First-principles data

* Pd₂GeSi [Pmn2₁], ε_biax = -0.75% in the (001) plane: rSCAN N(E) within ~0.2 eV of EF 0.243 states/eV per atom
* Fe-Co-Pt-Ni compound FeCoPtNi [Pmmm], P = 1.5 GPa: WC N(E) within ~0.2 eV of EF 0.705 states/eV per atom, spin polarization near EF -50.46 %, maximum atom-resolved spin moment 2.841 μB
* ZrSnSe4 [P-4m2]: PBE N(E) within ~0.2 eV of EF 0.214 states/eV per atom
* MnSnNSb [P3m1]: RPBE (remark: doubtful) N(E) within ~0.2 eV of EF 0.266 states/eV per atom, spin polarization near EF 22.39 %
* WMnO₄ (tungsten manganese oxide) [Cmmm]: LAK N(E) within ~0.2 eV of EF 0.233 states/eV per atom, spin polarization near EF 55.72 %, maximum atom-resolved spin moment 4.119 μB; vs expt.: WMnO4 (P2/c): ordered moment = 4.6 μB (for Mn, at a low temperature, by neutron powder diffraction, on a polycrystal)
* rock-salt scandium mononitride [Fm3̄m], ε_biax = -2% in the (001) plane: PBEsol N(E) within ~0.2 eV of EF 0.033 states/eV per atom, elastic strain energy 14.93 meV per atom, mean in-plane stress (negative in compression) -10.99 GPa
* Y-Nb-Co-Au compound YNbCoAu [Amm2], P = 3 GPa: LDA (VWN) N(E) within ~0.2 eV of EF 0.534 states/eV per atom, avg. Fermi velocity vF 3.408 10⁵ m/s
* Sn₂PbSi (tin lead silicide) [Pmm2], ε_biax = +0.75% in the (001) plane: LDA (VWN) (remark: doubtful) N(E) within ~0.2 eV of EF 0.151 states/eV per atom
* Ti-Ta-Al compound TiTaAl₂ [Pmmm]: PBE+SOC N(E) within ~0.2 eV of EF 0.627 states/eV per atom, avg. Fermi velocity vF 4.026 10⁵ m/s
* Hf₂TaSe₆ (hafnium tantalum selenide) [P3̄m1]: optB88-vdW N(E) within ~0.2 eV of EF 0.285 states/eV per atom
* Gd-Ru compound GdRu₃ [Pm3̄m]: PBEsol N(E) within ~0.2 eV of EF 1.292 states/eV per atom, avg. Fermi velocity vF 4.028 10⁵ m/s, spin polarization near EF 26.39 %, maximum atom-resolved spin moment 6.709 μB
* Fe (iron) [Fm3̄m]: PBE (remark: doubtful) N(E) within ~0.2 eV of EF 1.734 states/eV per atom, avg. Fermi velocity vF 3.572 10⁵ m/s
* NaFeNb₂O₆ (sodium iron niobium oxide) [P4/mmm], P = 10 GPa: PBE N(E) within ~0.2 eV of EF 0.568 states/eV per atom, spin polarization near EF -74.04 %, maximum atom-resolved spin moment 3.237 μB
* YScCoNi [Pmc21]: PW91 N(E) within ~0.2 eV of EF 0.868 states/eV per atom
* Ir-Pt-Al compound IrPtAl₂ [P4/mmm]: PBE N(E) within ~0.2 eV of EF 0.246 states/eV per atom, avg. Fermi velocity vF 8.178 10⁵ m/s
* MoTaS₄ (molybdenum tantalum sulfide) [P6̄m2], cell parameters taken from MoReS₄: PBE N(E) within ~0.2 eV of EF 0.389 states/eV per atom